Crystal; Space group; System; Theory; Result; measured
rhombohedral GaAl3; R-3m, #166; spin-orbit: if heavy; r²SCAN; "logarithmic average phonon frequency ω_log in r2SCAN, including any spin-orbit correction 18.6 meV; intrinsic London penetration depth from r²SCAN, with any correction for spin-orbit coupling 21 nm; clean-limit coherence length (r2SCAN, with any SOC correction) 688 nm; spread of the SC gap Δ(k) over the FS (r2SCAN, incl. any SOC correction) 39 %; electron–phonon coupling constant times mean square phonon energy (r2SCAN, including any spin–orbit correction) 318 meV²"; -
tetragonal KPtSi2P(103) surface; I4mm, #107; -; GGA-PBEsol; surface energy γ 0.68 J/m²; -
Ca2InO(OH)3; P21/m; -; r²SCAN; formation energy per atom -1.93 eV per atom; -
tetragonal CuHg2GaTe4; I-4, #82; -; r2SCAN+rVV10; "modulus of rigidity 19 GPa; Young's modulus (Y) 51 GPa"; -
HoTa3O6; P6322; temperature: 300; HSE; c-axis lattice thermal conductivity at 300 K from the Boltzmann transport equation with HSE06 9.01 W/m-K; -
monoclinic PdSiSe3; C2/m, #12; -; Boltzmann equation in r2SCAN+rVV10; "relative coherence contribution to the lattice thermal conductivity at 300 K (BTE, r2SCAN) 0.74 %; highest-to-lowest directional ratio of lattice thermal conductivity κl at 300 K obtained by solving the BTE with r2SCAN force constants 23.26; κ_lat along the lowest-conductivity axis (T = 300 K, BTE, r²SCAN) 1.05 W/m-K; mean ratio of phonon line width to phonon frequency at 300 K (DFT-BTE, r2SCAN) 0.73 %; orientation-averaged phonon thermal conductivity at 300 K from r²SCAN Boltzmann transport calculations 8.90 W/m-K"; -
orthorhombic Ti4C3(010) surface; Cmmm, #65; -; r²SCAN; surface energy γ 2.10 J/m²; -
rhombohedral PtTe2; R-3m, #166; -; r2SCAN+rVV10; formation energy per atom -0.40 eV per atom; PtTe2 (P-3m1): formation enthalpy -0.28 eV/atom (powder, 298.15 K, calorimetry)